Simulation summary

PdIn [C2/m] by DFT-PBEsol → enthalpy of formation -0.53 eV/atom [measured: PdIn (Pm-3m): formation enthalpy -122.8 kJ/mol (powder, 320 K, liquid-tin solution calorimetry)]
Ti2MoSb [P4/mmm] by PET-OMat-S (machine-learned potential) → enthalpy of formation -0.31 eV/atom
Cu2TeCl6 [R-3] by SevenNet-0+D3(BJ) (machine-learned potential) → enthalpy of formation -0.64 eV/atom
GdY3Sc4O12 [Pm] by DFT-r2SCAN → enthalpy of formation -3.85 eV/atom
Co2Ga3 [P-3m1] by DFT (LDA) → enthalpy of formation -0.36 eV/atom
Nb2Co2In [P4/mbm] by vdW-DF (remark: doubtful: it includes the strain energy of another functional's geometry) → enthalpy of formation -0.05 eV/atom
RhTeBr [C2/m], two-dimensional (2D) nanosheet, 1-layer slab by r2SCAN+D3(BJ) → enthalpy of formation -0.54 eV/atom
Hg4Zn3Cd3S6Te4 [Cm] by DFT-PBEsol → enthalpy of formation -0.37 eV/atom
Lu2Te3 [R-3] by r2SCAN+SOC (remark: doubtful: it includes the strain energy of another functional's geometry) → enthalpy of formation -1.55 eV/atom
Y4Ni8AlGaGe6 [I-42m] by r2SCAN+rVV10 → enthalpy of formation -0.75 eV/atom
RhSbS [P2_13] by MACE-MPA-0 (machine-learned potential) → enthalpy of formation -0.58 eV/atom
ordered GaTe0.5Se0.5 [C2/m] by rVV10 → enthalpy of formation -0.43 eV/atom